{"compound": "Cu2ZnSiS4", "space_group": "C2/m", "method": "r2SCAN+rVV10", "volume [Å3/atom]": 18.4, "measured": "Cu2ZnSiS4 (Pmn21): volume 18.26 Å³/atom (296 K, diffraction)"}